According to DFT (PBEsol), Zr2Ga [I4/mcm] has a unit-cell parameter a of 6.631 Å and a c-axis lattice parameter of 5.381 Å. Experimentally, it has a = 6.708, c = 5.437 Å (diffraction).